Computed values

GW (G0W0@PBEsol) predicts that Zn4Cd2SeS5 (space group P1) has a theoretical band gap of 2.38 eV.
r2SCAN predicts that HgCu2SiSe4 (space group I-42m) (-4.5% equibiaxial strain in (001)) (remark: without LO-TO splitting) has a highest zone-center phonon of 427 cm-1.
vdW-DF3-opt1 predicts that Al3CoPt2 (space group P4/mmm) has a theoretical band gap of 0.00 eV.
PBEsol predicts that BaCuBiSe3 (space group P21/m) (remark: doubtful) has a hole mass (harmonic mean over directions) of 1.215 m_e.
PBEsol predicts that BeCdSeTe (space group P3m1) has a lowest optical phonon at the zone centre (negative if imaginary) of 21.44 cm⁻¹.
B3PW91 gives RbMgTlF4 (space group I4mm) (on the lattice of KMgTlF4) a theoretical smallest direct gap of 5.690 eV.
HSE06 predicts that CdAl (space group P-3m1) (4:4 superlattice) has a theoretical band gap of 0.00 eV.
PBEsol+D3 gives CaBeSi2As4 (space group I-4) a volume of 22.3 Å³/atom.
AM05 predicts that BaSiO3 (barium metasilicate) (space group R-3m) (under uniaxial strain of -1.5% in the [1-100] direction) has an energy relative to the unstrained cell of 2.169 meV/atom and a uniaxial stress, positive in tension of -3.942 GPa.
HSE06 predicts that InLa2MgN (space group P4/mmm) has a formation energy of -0.81 eV/atom.
PBEsol predicts that VNbN2 (space group Imm2) ([001] axis strained by +2.4%, remaining dimensions unchanged) (remark: doubtful) has an electron-phonon coupling constant λ of 0.095 and an electrons' mean free path at 300 K of 18.27 nm.
HSE12s gives Pd2SrAs2 (space group I4/mmm) a theoretical band gap of 0.00 eV. In experiments on it, the band gap is 0 eV (a metal, no gap).
PBEsol gives PbNb5 (space group Cmmm) a bulk modulus of 169 GPa.
HISS+SOC gives Pb4SrBaTe6 (space group C2/m) (under uniaxial strain of -2.4% in the [010] direction) (remark: doubtful: the step to a band edge, which was taken from another method's bands, may not hold here) a theoretical band gap of 1.01 eV.
PBEsol gives Cs3SO4H (space group P-43m) (remark: without LO-TO splitting) a highest zone-center phonon of 1052 cm-1.
r2SCAN predicts that BeZn2S3 (space group P3m1) has a volume of 17.8 Å³/atom.
PET-OMat-S (machine-learned potential) predicts that B2 rhodium aluminide (space group Pm-3m) (under uniaxial strain of -2% in the [110] direction) (remark: without LO-TO splitting) has a highest zone-center phonon of 293 cm-1.
HISS gives MoSi2-type ZnTi2 a density of states within about 0.2 eV of the Fermi level of 0.451 states/eV per atom and a mean Fermi velocity of 4.715 10⁵ m/s.
PET-OMat-S (machine-learned potential) gives HgCdSeTe (space group Pm) a formation energy of -0.35 eV/atom.
MACE-MPA-0 (machine-learned potential) gives NiPtHf2Ge2 (space group R3m) a formation energy of -0.83 eV/atom.
MACE-MPA-0 (machine-learned potential) predicts that PdCoNb4Ti6 (space group I4/mmm) ((110) in-plane biaxial strain of +1.5%, no out-of-plane cell relaxation) has an energy relative to the unstrained cell of 6.240 meV/atom and a mean in-plane stress, positive in tension of 3.897 GPa.
HSE06 predicts that NiInBi (space group P63mc) (remark: without LO-TO splitting) has a highest zone-center phonon of 180 cm-1.
LDA gives CuPb2As3 (space group Cc) (+1.5% biaxial strain in the (010) plane) a density of states within about 0.4 eV of the Fermi level of 0.274 states/eV per atom, an energy relative to the unstrained cell of 3.637 meV/atom and a mean in-plane stress, positive in tension of 1.331 GPa.
HSE06 predicts that BeCdGe2As4 (space group I-42m) has a volume of 22.3 Å³/atom.
SCAN predicts that Zn2Cd2STe3 (space group P3m1) has a formation energy of -0.47 eV/atom.
rVV10 gives Sn2OBr2 (space group C2/m) a formation energy of -1.19 eV/atom.
r2SCAN gives AuNiPt8 (space group P4/m) a density of 19.89 g/cm³, a mean distance to the nearest neighbour of 2.697 Å, a lattice constant a of 6.216 Å, a lattice constant c of 3.925 Å, a mean distance from Au to its 12 nearest neighbours of 2.825 Å and a mean distance from Ni to its 12 nearest neighbours of 2.727 Å.
SCAN+rVV10 gives SnMg2GeO6 (space group C2/m) (remark: doubtful) a hole mass (harmonic mean over directions) of 1.969 m_e.
MACE-MPA-0+D3(BJ) (machine-learned potential) gives Cd3Hg2Se5 (space group I-4m2) (+1% uniaxial strain along [100]) a volume of 29.3 Å³/atom.
PBEsol gives B3AlP3As (space group Amm2) a formation energy of -0.09 eV/atom.
r2SCAN gives Y3Al (space group Pm-3m) (remark: without LO-TO splitting) a highest zone-center phonon of 190 cm-1.
PBEsol predicts that BeZn3SeTe3 (space group Cm) has an electron effective mass of 0.15 m_e.